Simulation summary

Compound; Symmetry; Case; Theory; Remark; Result; experiment
Mn₂PtNi₅ intermetallic; P4/mmm, No. 123; -; AM05; -; "density of states within about 0.2 eV of the Fermi energy 1.105 states/eV per atom; spin polarisation near the Fermi level 11.55 %; maximum site-projected spin moment 3.190 μ_B"; -
zincblende GaP; F-43m, No. 216; -; PET-MAD-S 1.6 (machine-learned potential); -; average volume per atom 20.2 Å³/atom; volume = 20.24 Å³/atom (diffraction)
cubic PbRbI₃; Pm-3m, No. 221; -; DFT-PBEsol; -; average volume per atom 48.9 Å³/atom; -
RuCoAl2; P21; +1.5% biaxial strain in the (100) plane; PET-OMAD-S (machine-learned potential); -; "E(ε) − E(0) 5.432 meV per atom; mean in-plane stress (negative in compression) 4.384 GPa"; -
MnCoTiO4; Cmcm; -; PBE+U; -; net magnetic moment μ 0.29 Bohr magnetons per atom; -
Sb₂TiAlO₆; Pmm2, No. 25; at 7.5 GPa; WC; -; net magnetic moment μ 0.05 Bohr magnetons per atom; -
KLaHf2O6; Amm2; at 4 GPa; DFT (r2SCAN); -; calculated minimum direct energy gap 4.032 eV; -
ordered TlCuCl₁.₅Br₁.₅; Cm, No. 8; -; PET-OMat-S (machine-learned potential); -; formation energy per atom -0.75 eV per atom; -
ordered In₀.₈Al₀.₂As; Cm, No. 8; -; vdW-DF-cx; doubtful: the gap is so narrow that the bands may be crossed or inverted; calculated minimum direct energy gap 0.132 eV; -
Pt2Mo-type Ni₂V; -; -; DFT-PBE; -; "density of states within about 0.2 eV of the Fermi energy 0.854 states/eV per atom; Fermi velocity averaged over the Fermi surface 3.487 10⁵ m/s"; -
AgInSn₂ intermetallic; P-3m1, No. 164; -; r2SCAN+D3(BJ); -; "density of states within about 0.2 eV of the Fermi energy 0.373 states/eV per atom; Fermi velocity averaged over the Fermi surface 9.195 10⁵ m/s"; -
β-quartz SiO₂; -; +3% uniaxial strain along [1-100]; PBE0@PBE; -; calculated minimum direct energy gap 8.500 eV; unstrained SiO2 (P42/mnm): optical gap = 8.75 eV (single crystal, 290 K, optical absorption threshold)